Computed values

formula	symmetry	system	lab value	functional	remark	result
InGa₃Te₂Se₂	P3m1	(0001) in-plane biaxial strain of -1.5%	-	revPBE+D3(BJ)	doubtful: the gap is so narrow that the bands may be crossed or inverted	calculated lowest direct bandgap 0.095 eV
InAlPAs	P3m1	-	-	revPBE+D3(BJ)	without LO-TO splitting	highest Γ-point phonon frequency 398 cm⁻¹
Zr2CSi	R-3m	at 2 GPa	-	LAK	-	near-Fermi-level density of states (DOS, window half-width ≈ 0.2 eV) 0.323 states/eV per atom
PtSSe	-	2D sheet	-	DFT-LDA	-	ionisation energy 6.06 eV
NbW₂Si₆	C222	uniaxially strained by +2% along [100]	-	DFT-LDA	-	near-Fermi-level density of states (DOS, window half-width ≈ 0.2 eV) 0.249 states/eV per atom
Zn₂SSe	P3m1	-	-	PET-OMat-S+D3(BJ) (machine-learned potential)	-	atomic volume 21.1 Å^3/atom
NiPt₃GeSi₃	Pm	(010) in-plane biaxial strain of -3.6%	-	GGA-PBE	-	lattice parameter a 5.348 Å; b 3.743 Å; cell parameter along the c axis 5.789 Å; ρ 11.48 g/cc; average nearest-neighbor distance 2.400 Å; shortest Ni–neighbor distance in the first coordination shell 2.364 Å
Zn₄S₂SeTe	Pmm2	(010) in-plane biaxial strain of -2%	-	TPSS	-	ΔE vs. the undeformed cell 10.66 meV/atom; mean in-plane stress σ_∥ (positive = tensile) -2.339 GPa
WCuAl₁₀	R-3	-	-	r²SCAN	-	ρ 4.712 g/cc; average nearest-neighbor distance 2.729 Å; lattice parameter a 4.869 Å; cell parameter along the c axis 26.64 Å; ⟨d⟩ from the W site to its 12 NNs 2.773 Å
ZnSiN₂	R3m	(0001) in-plane biaxial strain of +1%	-	MACE-MPA-0 (machine-learned potential)	-	ΔE vs. the undeformed cell 2.447 meV/atom; mean in-plane stress σ_∥ (positive = tensile) 3.555 GPa
Ti₂N₂O	Cmc2₁	(100) in-plane biaxial strain of -2%	-	rSCAN	-	calculated band gap 2.44 eV
Zr₄CN₃	Cmmm	-	-	GGA-PBE	-	near-Fermi-level density of states (DOS, window half-width ≈ 0.2 eV) 0.270 states/eV per atom
ScAl₂N₃	P6₃mc	-	-	GGA-PBEsol	-	static k value 10.8
CdNiSi2O6	C2/c	-	-	HSEsol	-	magnetic moment per atom 0.20 μ_B/atom
MgCd₃O₄	P3m1	uniaxially strained by -0.5% along [0001]	-	HSE06@PBE	-	calculated band gap 1.45 eV
Mg2TiSiO6	R3	+2.4% uniaxial strain along [11-20], other dimensions held	-	GGA-PBEsol	doubtful	CBM effective mass 5.00 m_e
Sr₃Ti₂SnO₉	P4/mmm	-	-	r²SCAN	-	calculated band gap 2.26 eV
KInClBr	Amm2	-	-	rev-vdW-DF2	-	atomic volume 31.3 Å^3/atom
Mg₂Pb	Fm-3m	uniaxially strained by +1.5% along [001]	unstrained Mg2Pb (Fm-3m): volume 26.62 Å³/atom (diffraction)	PW91	-	atomic volume 27.9 Å^3/atom
BaPbOS	R3m	-1% uniaxial strain along [0001]	-	GGA-PBE	-	calculated lowest direct bandgap 1.895 eV
RuNi₂Si₆	I4/mmm	-	-	rSCAN	-	calculated band gap 0.00 eV
In₃P₂As	C222₁	-	-	GGA-PBE	-	total-energy difference E − E(ordered C222) -1.121 meV/atom
Au₅Cu	R32	-	-	PW91	-	near-Fermi-level density of states (DOS, window half-width ≈ 0.2 eV) 0.318 states/eV per atom
LuAlO₃	P6₃/mmc	-	-	r²SCAN	-	hole effective mass m_h* harmonically averaged over directions 1.209 m_e